Within PET-OMat-S (machine-learned potential), InNiBi in F-43m is found to have a volume of 22.3 Å³ per atom.
PbZn4SSe4 in R3m, No. 160 was studied in LDA (remark: doubtful: it includes the strain energy of another functional's geometry), where its energy of formation equals -0.57 eV per atom.
Within r2SCAN+rVV10, VPt2S3Se3 in P3m1, No. 156 is found to have a volume of 19.7 Å³ per atom.
Li2AgF3 in Immm was studied in vdW-DF3-opt1, where its energy of formation equals -2.33 eV per atom.
In the lab, unstrained KLaS2 (R-3m) shows a volume of 28.79 Å³/atom (300 K, diffraction). Within revTPSS, KLaS2 in R-3m, No. 166 (+1.5% uniaxial strain along [1-100]) is found to have a volume of 29.4 Å³ per atom.
When IrGe (Pnma) is measured, the volume is 15.37 Å³/atom (diffraction). Within PET-OMat-S (machine-learned potential), IrGe in Pnma, No. 62 is found to have a volume of 16.0 Å³ per atom.
Within GGA-PBEsol, GeSi3 in P-4m2, No. 115 (+1.5% biaxial strain in the (001) plane) is found to have a volume of 21.0 Å³ per atom.
ZrRhPdAu in Pmmm, No. 47 was studied in PET-OMat-S (machine-learned potential), where its lowest optical phonon at the zone centre (negative if imaginary) equals 114.3 cm⁻¹.
Al4N2PSb in Pm, No. 6 was studied in r²SCAN, where its energy of formation equals -0.70 eV per atom.
Within r2SCANh, Na2Ca2PAs in P4mm is found to have a calculated band gap of 2.12 eV.
Within HSE06, HfTiGe2O8 in I-4, No. 82 (remark: doubtful: it includes the strain energy of another functional's geometry) is found to have an energy of mixing from HfGeO4 and TiGeO4 in the I41/a structure of 14.27 meV/atom.
Within HSE06, Hf4PdAg in Cmmm is found to have a calculated band gap of 0.00 eV.